Computed values

Mn2NF [Cm, #8]; r2SCAN; atomic volume: 12.3 Å^3/atom
TiSrLi2O4 [I-42m, #121]; r2SCAN; atomic volume: 12.0 Å^3/atom
HgTi3H3 [Pm-3n, #223]; r2SCAN; calculated band-gap energy: 0.00 eV
CsCr5Se8 [C2/m]; r2SCAN (remark: the magnetic order is undecided); largest site-resolved magnetic moment: 2.96 Bohr magnetons; magnetic polarization J: 0.56 T; energy gain of the FM state over the most stable alternative spin configuration: 1 meV per magnetic atom
AlPt2Dy [P63/mmc, #194]; r2SCAN (remark: the crystal is unstable); energy release (−ΔE) on reactive uptake of O2: 11.29 eV per molecule
TaTi3C4 [C2/m, #12]; r2SCAN; atomic volume: 10.4 Å^3/atom
AcCs2Te2 [R-3m, #166]; r²SCAN+rVV10; net spin moment: 0.00 μB/atom
Cd2AsCl [P-4m2, #115]; r2SCAN; atomic volume: 28.8 Å^3/atom
full-Heusler BiAuSr2; PBE; formation energy from the elements: -0.86 eV per atom
RhV7 [Im-3m, #229]; r2SCAN; atomic volume: 13.2 Å^3/atom
AlTlF4 [I-42m, #121]; PBE; formation energy from the elements: -2.93 eV per atom
Rb3Na2Ni2F12 [Cm]; r²SCAN+U; density: 3.79 g/cm^3; E_hull (compound itself excluded from the hull): 35 meV/atom
NiCo [P4/nmm, #129]; r2SCAN; largest site-resolved magnetic moment: 2.00 Bohr magnetons; magnetic polarization J: 1.41 T; absolute spin polarisation at the Fermi level: 69 %; energy gain of the FM state over the most stable alternative spin configuration: 52 meV per magnetic atom; vs observed: Co0.5Ni0.5 (alloy, fcc, Fm-3m): saturation moment per atom 1.173 μB (298 K); NiCo (alloy, Fm-3m): ordered moment 1.8 μB (for Co, neutron diffuse scattering)
Cs2RbAgF4 [I4/mmm]; r2SCAN; formation energy from the elements: -2.37 eV per atom
IrTeBr [P63mc]; DD-r²SCANH with spin-orbit coupling; calculated band-gap energy: 1.85 eV
AlSbF6 [R-3]; r2SCAN; shear modulus: 24 GPa; Young's modulus: 53 GPa
Pt3PbSe5 [P31m, #157]; r2SCAN; formation energy from the elements: -0.42 eV per atom
ScC8N [Pmma, #51]; r2SCAN; density: 2.32 g/cm^3; E_hull (compound itself excluded from the hull): 235 meV/atom; atomisation energy per atom: 7.17 eV per atom; density of states at the Fermi level: 0.04 per eV per atom
Lu3SbF12 [Pm, #6]; r²SCAN with spin-orbit coupling; overall single-axis fraction of the CBM spin texture (r2SCAN): 61 %; valley splitting at the valence band maximum (r2SCAN): 0.000 meV
LaB4 [P4/mbm, #127]; PBE; bulk modulus B0: 170 GPa
V3Mn2F12 [C2, #5]; r²SCAN+U (remark: the magnetic order is undecided); largest site-resolved magnetic moment: 4.14 Bohr magnetons; magnetic polarization J: 0.00 T; energy gain of the FM state over the most stable alternative spin configuration: -5 meV per magnetic atom
TmAg3Zn2 [C2221]; the learned potential PET-OMat, at its own relaxed structure and not DFT's; equilibrium volume predicted by a machine-learned interatomic potential: 18.17 Å^3/atom; formation energy from a machine learning potential at its own optimized geometries: -0.251 eV per atom; machine-learned force field energy above the hull of competing phases at MLFF-optimised geometries: -12 meV/atom
(POBr3)2(Br2) [P-1]; r²SCAN+D4; formation energy from the elements: -0.69 eV per atom
Cu2LaKAs2 [P-3m1, #164]; LDA; formation energy from the elements: -0.69 eV per atom